Calculated properties

| Formula | Space group | Case | Functional | Remark | Result | observed |
|---|---|---|---|---|---|---|
| CsLuTi2O6 (cesium lutetium titanium oxide) | No. 38 | P = 1.5 GPa | DFT (r2SCAN) | - | hole mass (harmonic mean over directions) 1.527 m_e | - |
| caesium oxide (Cs2O) | No. 58 | - | DFT (LDA) | doubtful: it includes the strain energy of another functional's geometry | energy relative to the R-3m structure 66.19 meV/atom | - |
| Hf5Nb2N7 | C2/m | - | PET-OMAD-S (machine-learned potential) | without LO-TO splitting | highest zone-center phonon frequency 606 cm⁻¹ | - |
| ordered K1.5Na0.5SeO4 | No. 164 | lattice fixed to that of K3NaS2O8 | SevenNet-0+D3(BJ) (machine-learned potential) | - | bulk modulus 53 GPa | - |
| ordered W0.75Mo0.25Se2 | No. 187 | P = 4 GPa | PBE+D3(BJ) | - | mean electron effective mass 0.43 electron masses | - |
| SiGe | P63/mmc | - | DFT (PBEsol) | - | formation energy 0.32 eV per atom | - |
| W2CrO9 (tungsten chromium oxide) | No. 123 | - | DFT (PBEsol) | - | density of states within about 0.4 eV of the Fermi level 0.362 states/eV per atom; spin polarisation near the Fermi level -12.95 %; largest spin moment on one atom 0.160 μB | - |
| HfGeSi | No. 22 | - | r2SCAN+rVV10 | - | volume 16.6 Å³ per atom | - |
| BiSbTe3 | No. 156 | - | PBEsol+D3 | - | volume 32.3 Å³ per atom | - |
| MgSeO4 | Cmcm | +1.5% biaxial strain in the (001) plane | PET-MAD-S 1.6 (machine-learned potential) | - | energy relative to the unstrained cell 3.306 meV/atom; mean in-plane stress, positive in tension 2.876 GPa | - |
| BiSbIBr5 | - | sheet | DFT (LDA) | doubtful | ionization potential 7.05 eV | - |
| copper gallium sulfide (CuGaS2) | No. 156 | -3% (0001) biaxial strain, out-of-plane dimension fixed | PET-OMat-S (machine-learned potential) | - | energy relative to the unstrained cell 19.10 meV/atom; mean in-plane stress, positive in tension -5.624 GPa | - |
| VTaAs2Br2 | - | two-dimensional crystal, both in-plane lattice constants changed by +1% | DFT (LDA) | - | net magnetic moment 0.00 μB per atom | - |
| ScFeAl2O6 | P-3m1 | - | PET-OMat-S (machine-learned potential) | not the ground state | lowest optical phonon at the zone centre (negative if imaginary) 120.3 cm⁻¹ | - |
| monoclinic zirconium dioxide | No. 14 | uniaxial ε_[001] = +2%, ε_⊥ = 0 | SevenNet-0 (machine-learned potential) | - | energy relative to the unstrained cell 3.393 meV/atom; uniaxial stress, positive in tension 4.512 GPa | - |
| Y3NbO7 (yttrium niobium oxide) | No. 65 | P = 10 GPa | DFT (r2SCAN) | doubtful | mean electron effective mass 0.92 electron masses | - |
| ordered Si0.5Ge0.3Sn0.2 | No. 160 | ε_[0001] = -1.2%, uniaxial | DFT (r2SCAN) | - | density of states within about 0.2 eV of the Fermi level 0.021 states/eV per atom; energy relative to the unstrained cell 1.712 meV/atom; uniaxial stress, positive in tension -1.838 GPa | - |
| Ba2TiSnO6 (barium titanium tin oxide) | No. 123 | (100) plane strained biaxially by -1% | DFT (PBEsol) | - | energy relative to the unstrained cell 2.922 meV/atom; mean in-plane stress, positive in tension -3.576 GPa | - |
| Hf3CN2 | P-3m1 | +1% uniaxial strain along [0001] | PET-OMat-S (machine-learned potential) | - | energy relative to the unstrained cell 1.255 meV/atom; uniaxial stress, positive in tension 3.386 GPa | - |
| gamma-TiCu | - | (100) plane strained biaxially by +0.5% | WC | - | theoretical band gap 0.00 eV | - |
| C14 TaMn2 | - | (0001) plane strained biaxially by +1.6% | CHGNet 0.3.0 (machine-learned potential) | - | volume 13.2 Å³ per atom | unstrained TaMn2 (P63/mmc): volume 13.26 Å³/atom (diffraction) |
| Ga3N2P | No. 186 | P = 1.5 GPa | DFT (PBEsol) | - | volume 13.8 Å³ per atom | - |
| Ta2NbN3 | P-6 | - | vdW-DF2 | - | density of states within about 0.2 eV of the Fermi level 0.124 states/eV per atom | - |
| Ga3Al3P5As | No. 25 | ε_[100] = +0.5%, uniaxial | DFT (LDA) | - | theoretical band gap 1.28 eV | - |